Compound, Space group, System, Theory, Remark, Volume [Å³ per atom], measured
Fe2Ir3, "C2/m, No. 12", spins parallel, r²SCAN, doubtful, 13.5, -
C20H8N2S4, "P21, No. 4", at 6 GPa, rev-vdW-DF2, -, 9.6, "C20H8N2S4 (P21) at ambient pressure: volume = 12.16 Å³/atom (298 K, diffraction)"
TiSnS2Se2, "C2/m, No. 12", +0.8% biaxial strain in the (100) plane, rVV10, -, 23.5, -
In3Ga2PAs4, "Cm, No. 8", -, SCAN+rVV10, -, 25.2, -
Sc4Co2NiZn, R-3m, +4.5% uniaxial strain along [1-100], MACE-MPA-0 (machine-learned potential), -, 16.4, -
HfZr2NiSi4, "Pm, No. 6", -0.75% biaxial strain in the (010) plane, r²SCAN, -, 16.5, -
RbAgSiH6, "P312, No. 149", -, r²SCAN, -, 13.9, -
Ga4SbAs3, "Cm, No. 8", +1.5% uniaxial strain along [001], HSE06, -, 24.6, -